Simulation summary

| crystal | symmetry | case | functional | remark | result | experiment |
|---|---|---|---|---|---|---|
| Pt2S3Te | C2/m, #12 | - | r2SCAN+D3(BJ) | - | density of states within about 0.4 eV of the Fermi energy 0.137 states/eV per atom; energy relative to the Pm ordering 1.974 meV per atom | - |
| CrPSiO | Pmc21, #26 | up-up-down-down spin configuration | AM05 | - | density of states within about 0.4 eV of the Fermi energy 0.377 states/eV per atom; largest atomic spin magnetic moment 3.136 μB; energy relative to the ferromagnetically initialized state -86.68 meV per Cr atom | - |
| Ta5WCo6 | Immm | - | HSEsol | doubtful: a missing or small moment may come from starting with too little spin, or none | density of states within about 0.4 eV of the Fermi energy 0.637 states/eV per atom | - |
| Sr2CoO3Cl | P4/nmm | spins alternating (100) planes | r²SCAN | doubtful: the run may have ended in a false, metastable or unconverged electronic or spin state | density of states within about 0.4 eV of the Fermi energy 0.445 states/eV per atom; largest atomic spin magnetic moment 2.516 μB | Sr2CoO3Cl (P4/nmm): ordered moment 2.82 μB (for Co, at 3 K, by neutron diffraction, on a powder) |
| Sc2HfLa6 | C2/m, #12 | ordered C2/m structure with 67% unlike-atom pairs | GGA-PBEsol | - | density of states within about 0.4 eV of the Fermi energy 1.487 states/eV per atom; energy relative to the Immm ordering 1.623 meV per atom | - |
| Ni2AgS4 | P2/m | on the lattice of Pt2AgS4 | GGA-PBEsol | - | density of states within about 0.4 eV of the Fermi energy 0.491 states/eV per atom | - |
| Zn2SbTi3O8 | R-3m | - | rev-vdW-DF2 | - | density of states within about 0.4 eV of the Fermi energy 0.366 states/eV per atom | - |
| Al5GaCo6 | Cmmm, #65 | - | HSE | - | density of states within about 0.4 eV of the Fermi energy 0.269 states/eV per atom | - |
| SnCu6O8 | Fm-3m, #225 | P = 3 GPa | GGA-PBEsol | - | density of states within about 0.4 eV of the Fermi energy 0.430 states/eV per atom | - |
| Al3Co2Cu | I4/mmm, #139 | +2.25% [100]/[001] shear strain | HISS | - | density of states within about 0.4 eV of the Fermi energy 0.268 states/eV per atom; strain energy 2.629 meV per atom; shear stress component 3.242 GPa | - |
| Nb2ScLuSi2 | P21/m, #11 | - | r2SCAN+SOC | - | density of states within about 0.4 eV of the Fermi energy 0.677 states/eV per atom | - |
| Au3CoCa2 | C2/m, #12 | - | PBEsol+SOC | - | density of states within about 0.4 eV of the Fermi energy 0.876 states/eV per atom; largest atomic spin magnetic moment 1.044 μB; largest single-atom μ_orb (magnitude) 0.119 μB | - |
| MnRh | Pm-3m | spins 120° spiral | HSE | - | density of states within about 0.4 eV of the Fermi energy 0.509 states/eV per atom; largest atomic spin magnetic moment 4.121 μB; relative total energy (ferromagnetic start = 0) -34.44 meV per Mn atom | MnRh (tetragonal CuAu (L1_0) type, P4/mmm): ordered moment 2.3 μB (for Mn, 77 K, neutron diffraction) |
| Zr2WNbS8 | P3m1, #156 | - | rVV10 | - | density of states within about 0.4 eV of the Fermi energy 0.364 states/eV per atom | - |
| C10H6Cl2AuI4N2 | P-1 | - | r²SCAN | doubtful: the average over energy may be far from the value at the Fermi level itself, and can even change the other way | density of states within about 0.4 eV of the Fermi energy 0.112 states/eV per atom | - |
| Fe3GeTe2 | P63/mmc | - | HSE | - | density of states within about 0.4 eV of the Fermi energy 0.305 states/eV per atom; spin polarisation near the Fermi level -14.30 %; largest atomic spin magnetic moment 3.202 μB | ordered moment 1.625 μB (for Fe, saturation moment per Fe at 0 K) |